W3Pt (space group P63/mmc) / DFT-r2SCAN / magnetization M 0.00 μB per atom
InTiTaO6 (indium titanium tantalum oxide) (space group P2_1/c) / DFT-r2SCAN / calculated direct band gap 3.81 eV
LiIrO3 (lithium iridium oxide) (space group R3c), wavelength: 633, thickness: 200 / DFT-PBEsol / CIELAB a* -6 / CIE 1976 colour parameter b* -26 / chroma 26 / solar absorptivity of a planar surface 49 % / luminous transmittance in daylight (200 nm film) 10 % / energy width of the hyperbolic regime 0.00 eV
Na2LiSbSe3 (space group P2_13) / r2SCAN+rVV10 / dn_avg/dP 71.09 10⁻³ per GPa / highest photoelastic stress coefficient 51.43 per TPa / highest AO figure of merit for longitudinal acoustic waves 187.86 10⁻¹⁵ s³/kg / maximum Brillouin figure of merit n⁷p²/(ρv) 2847 10⁻⁹ m² s/kg
CaMnO3 (calcium manganese oxide) (space group R-3c) / DFT-r2SCAN / magnetization M 0.00 μB per atom
KAsSe2 (space group C2/c) / DFT-r2SCAN / cell volume per atom 32.2 Å^3/atom [measured: KAsSe2 (P1): volume 30.79 Å³/atom (diffraction)]
NaAuSe (space group Cmcm) / DFT-HSE06 / calculated band gap Eg 2.45 eV
OsIr3B (osmium iridium boride) (space group P3m1) / DFT-r2SCAN / ρ 20.33 g/cc / atomisation energy per atom 7.19 eV per atom / DOS(EF) 0.655 per eV per atom
AcAgO2 (space group P63/mmc), gap: G0W0 / the Bethe-Salpeter equation (on r2SCAN's bands, from G0W0's gap) / calculated lowest dipole-allowed excitonic transition energy (using the G_0W_0 gap) 4.25 eV
ZrHg3SiTe (space group P4/nmm) / DFT-r2SCAN / solar absorptivity of a planar surface 51 % / LSPR quality factor −ε′/ε″ (λ = 633 nm) 0.00 / reflectance (633 nm) 46 % / luminous transmittance in daylight (10 nm film) 20 % / difference in reflectivity between polarization directions at a wavelength of 633 nm 1 points
Te7O12F4 (space group P1) / r2SCAN+rVV10 / min ω_opt(Γ) 29 1/cm / maximum zone-center phonon frequency with LO-TO splitting 828 1/cm / smallest principal static dielectric constant 13.28
SrZnF4 (strontium zinc fluoride) (space group I4_1/a), temperature: 300 / DFT-r2SCAN / r2SCAN Boltzmann-transport lattice thermal conductivity κl along the best-conducting direction at 300 K 1.96 W m⁻¹ K⁻¹ / isotopically pure average lattice thermal conductivity at 300 K (r2SCAN, BTE) 1.86 W m⁻¹ K⁻¹ / r2SCAN BTE 4ph share of heat-carrying phonon scattering at T = 300 K 20 % / r2SCAN BTE mean free path Λ50 at 50% thermal conductivity accumulation at 300 K 5.9 nm
TaV3H4 (tantalum vanadium hydride) (space group C2/m) / DFT-PBEsol / formation energy -0.25 eV per atom
Tl4BSe3Br (space group R3m) / DFT-r2SCAN / r2SCAN electronic dielectric constant 6.67
HfMn2B4 (hafnium manganese boride) (space group Immm) / DFT-r2SCAN / formation energy -0.63 eV per atom
RbN3 (rubidium nitride) (space group C2/m) / r2SCAN+rVV10 / formation energy -0.22 eV per atom [measured: RbN3 (I4/mcm): formation enthalpy -0.42 kJ/mol (298 K)]
Li-Ag-Sn compound Li2AgSn (space group F-43m) / DFT-PBEsol / λ⟨ω²⟩ 159 meV² / logarithmically averaged phonon energy ħω_log 13.2 meV
NbBr5 (space group C2/m) / an independent-particle absorption spectrum (r2SCAN+D4, shifted to HSE06's gap) (remark: by direct transitions alone, 0.17 eV above the indirect gap) / photon energy at which the absorption coefficient reaches 1 μm⁻¹ 2.57 eV
Y-Ir-In compound Y2IrIn8 (space group P4/mmm) / DFT-PBEsol / λ⟨ω²⟩ 62 meV² / logarithmically averaged phonon energy ħω_log 11.1 meV
NaBeAs (sodium beryllium arsenide) (space group P6_3/mmc) / HSE06, of the electrons alone, at long wavelengths / n_max − n_min 0.403 / index of refraction (n) 2.654
Sr-Mg-Pd compound SrMg2Pd2 (space group I4/mmm) / DFT-r2SCAN / energy width of the hyperbolic regime 0.00 eV / chroma 10 / L* value 84 / CIELAB a* 2 / CIE 1976 colour parameter b* 10 / smallest principal plasma frequency ħω_p 5.09 eV
C14 MoBe2 (space group P63/mmc) / DFT-r2SCAN / magnetization M 0.00 μB per atom
LuPdAs (lutetium palladium arsenide) (space group P-62m) / DFT-r2SCAN / formation energy -1.23 eV per atom
CaMn2N2 (calcium manganese nitride) (space group P-3m1) / DFT-r2SCAN / electron density-of-states effective mass 4.74 mₑ / m*e along the lightest axis 0.80 mₑ / maximum directional electron effective mass 1.97 mₑ / energy of the next band above the CBM at the same k-point, relative to the CBM 1.38 eV / density of states effective mass of holes mdh 1.41 mₑ / smallest principal effective mass of holes 0.56 mₑ